Calculated properties

| compound | symmetry | system | theory | result | experiment |
|---|---|---|---|---|---|
| GaAl2PAs2 | P3m1 | - | GW (G₀W₀@LDA) | calculated minimum direct band gap 1.957 eV | - |
| InCrO3 | R3c | -2% biaxial strain in the (10-10) plane | DFT-PBE | maximum spin magnetic moment on a single atom 2.384 μB; strain energy per atom 8.245 meV/atom; average in-plane stress (σxx + σyy)/2 (tensile > 0) -5.544 GPa | InCrO3 (Pnma): ordered moment = 2.5 μB (for Cr, at 1.5 K, by neutron diffraction, on a polycrystal) |
| Co8TaTi2W | R3m, No. 160 | -1% biaxial strain in the (0001) plane | EAM (force field) | strain energy per atom 2.606 meV/atom; average in-plane stress (σxx + σyy)/2 (tensile > 0) -3.278 GPa | - |
| CdInO4Sc | R3m, No. 160 | - | DFT-PBE | directional harmonic mean hole mass ⟨1/mh*⟩⁻¹ 2.377 mₑ | - |
| In4Sb3As | P-43m | - | DFT-PBEsol | volume per atom 33 Å^3/atom | - |
| GdNaSSe | R3m, No. 160 | +3% biaxial strain in the (0001) plane | DFT (r2SCAN) | total magnetic moment per atom 1.8 μB/atom | - |
| GeO8SiZr2 | I-4m2, No. 119 | - | rigid-ion Morse (force field) | volume per atom 11 Å^3/atom | - |
| ClGeSbSn | Amm2, No. 38 | - | TPSS | calculated energy band gap 0.0 eV | - |